DFT results

Calculations on CsCu2Na2P2Rb (space group Pm, monoclinic) with GW (G₀W₀@HSE06) yield a calculated E_gap of 1.63 eV.
In experiments on PtNiSi (P-62m), the band gap is 0 eV (metallic, no gap). Calculations on PtNiSi (space group P4/nmm) with hybrid DFT (HSE06) yield a calculated E_gap of 0.00 eV.
With DFT (r2SCAN), we obtain for a (100)-oriented surface of AsScSr (space group I4/mmm, tetragonal) (4.4 Å film) a calculated E_gap of 0.00 eV.
Calculations on Fr2Te3Zn2 (space group C2/m, monoclinic) with HSE12s yield a calculated E_gap of 1.38 eV.
Calculations on As2OTi6 (space group C2/m, monoclinic) with hybrid DFT (HSE06) yield a calculated E_gap of 0.00 eV.
Calculations on CoInTi2 (space group P-1, triclinic) with DFT (r2SCAN) yield a calculated E_gap of 0.00 eV.
With DFT (r2SCAN), we obtain for a (010)-oriented surface of CuNi3SbSn2 (space group Cm, monoclinic) (8.0 Å film) a calculated E_gap of 0.00 eV.
When bulk As (grey amorphous) is measured, the band gap is 1.2 eV (300 K). Calculations on a 2D form of rhombohedral As (2 layers) with GW (G₀W₀@HSE06) yield a calculated E_gap of 2.11 eV.
With HISS, we obtain for the (10-10) surface of Y6MnSn2 (space group P-62m) (14.0 Å film) a calculated E_gap of 0.00 eV.
Calculations on AgZn2AlSe4 (space group I-42m) with hybrid DFT (HSE06) yield a calculated E_gap of 2.16 eV.
With DFT (r2SCAN), we obtain for a (010)-oriented surface of Ge2HfZr (space group Pmc21, orthorhombic) (16.0 Å film) a calculated E_gap of 0.00 eV.
Calculations on the (111) surface of VPd3 (space group Pm-3m) (8.9 Å film) with DFT (PBEsol) (remark: doubtful: the cell isn't fully relaxed) yield a calculated E_gap of 0.00 eV.
Calculations on a (110)-oriented surface of IrNb3Pt2 (space group P4/mmm, tetragonal) (4.0 Å film) with DFT (PBEsol) yield a calculated E_gap of 0.00 eV.
Calculations on a (110)-oriented surface of Fe4Pd5 (space group I4/mmm, tetragonal) (11.3 Å film) with HSE12 yield a calculated E_gap of 0.00 eV.
With DFT (PBEsol), we obtain for a (010)-oriented surface of CrIn2O8Te (space group Cmmm, orthorhombic) (6.9 Å film) a calculated E_gap of 0.00 eV.
Calculations on a (100)-oriented surface of PbSn2Te3 (space group Immm, orthorhombic) (6.7 Å film) with DFT (PBEsol) yield a calculated E_gap of 0.00 eV.
Calculations on PtRh (space group I41/amd, tetragonal) with hybrid DFT (HSE06) yield a calculated E_gap of 0.00 eV.
With hybrid DFT (HSE06), we obtain for the (001) surface of BaPtGa (space group P213) (10.2 Å film) a calculated E_gap of 0.00 eV.
Calculations on a (0001) surface slab of Au3Cu (about 12 Å thick ({0001} on the underlying hexagonal axes), with Zn for the outermost Au) with DFT (r2SCAN) yield a calculated E_gap of 0.00 eV.
Calculations on the (001) surface of CuSn2 (space group Pnma) (17.6 Å film) with DFT (PBEsol) yield a calculated E_gap of 0.00 eV.
With HSEsol, we obtain for SSeSr4Te2 (space group Cmmm, orthorhombic) a calculated E_gap of 2.59 eV.
Calculations on HfS2Se2Ti (space group Pm, monoclinic) with HSE06+D3 yield a calculated E_gap of 0.55 eV.
Calculations on a (11-20)-oriented surface of LaPSY (space group R3m, rhombohedral) (10.1 Å film) with hybrid DFT (HSE06) yield a calculated E_gap of 0.00 eV.
With hybrid DFT (HSE06), we obtain for a (010)-oriented surface of GaMgPd (space group Pnma, orthorhombic) (6.3 Å film) a calculated E_gap of 0.00 eV.